Computed values

In the lab, ZrO2 (P21/c) shows a volume of 11.88 Å³/atom (diffraction). PBE gives ZrO2 [P4/nmm] a volume of 10.7 Å³ per atom.
PBE gives Hf2SbS5Br [P21/m] a volume of 31.9 Å³ per atom.
HSE06 gives LiBeF3 [Ibam] a volume of 12.3 Å³ per atom.
r2SCAN gives Gd2Cl7 [P1] a volume of 27.1 Å³ per atom.
When RbCuCl3 (Pbcn) is measured, the volume is 25.63 Å³/atom (diffraction). r2SCAN gives RbCuCl3 [I4/mcm] a volume of 24.6 Å³ per atom.
Experiment gives Al7C3N3 (P63mc) a volume of 10.99 Å³/atom (diffraction). r2SCAN gives Al7C3N3 [P63mc] a volume of 11.1 Å³ per atom.
PBE gives VNiP [Pnma] a volume of 11.7 Å³ per atom.
r²SCAN+U gives Ni2Mn3O8 [P-1] a volume of 9.7 Å³ per atom.
r2SCAN gives RbAu3Tl [Cmcm] a volume of 33.8 Å³ per atom.
r2SCAN gives Na4SrSI4 [I4/mmm] a volume of 32.0 Å³ per atom.
When BaVS3 (P63/mmc) is measured, the volume is 22.06 Å³/atom (diffraction). PBE predicts that hexagonal BaVS3 [P63/mmc] has a volume of 22.4 Å³ per atom.
r²SCAN+U+rVV10 predicts that AgMoCl6 [C2] has a volume of 25.6 Å³ per atom.
r2SCAN predicts that Ca2MnSbO6 [P21/c] has a volume of 11.6 Å³ per atom.
r2SCAN predicts that La4As3 [I-43d] has a volume of 28.0 Å³ per atom.
PBE predicts that CsHgI [P63/mmc] has a volume of 50.7 Å³ per atom.
r²SCANh gives Li3ZnAlS4 [P21] a volume of 18.5 Å³ per atom.
r2SCAN gives LiMoF4 [Cmmm] a volume of 11.9 Å³ per atom.
HSE06 predicts that CsNa2AuS2 [C2/c] has a volume of 27.5 Å³ per atom.
r²SCAN+rVV10 predicts that H3PO2 [Cmc21] has a volume of 13.4 Å³ per atom.
r2SCAN predicts that LaCd3As3 [P63/mmc] has a volume of 26.5 Å³ per atom.
r²SCAN+rVV10 predicts that Sr2ZnO2I2 [P-3m1] has a volume of 28.6 Å³ per atom.
r2SCAN gives BaHgZn [Pnma] a volume of 28.4 Å³ per atom.
r²SCANh gives NaCuNb2S4 [P3m1] a volume of 17.0 Å³ per atom.
HSE06 predicts that K2SrGe4 [R3m] has a volume of 30.8 Å³ per atom.